Simulation summary

Task: estimate the rigid-ion Morse (force field) result for SnGeO4 in Cmmm (+1.5% uniaxial strain along [100]).
Answer: average volume per atom 11 Å³/atom

Q: What does DFT-PBEsol give for germanium dioxide in C2221?
A: The average volume per atom is 16 Å³/atom.
Experiment gives GeO2 (P42/mnm) a volume of 9.26 Å³/atom (diffraction).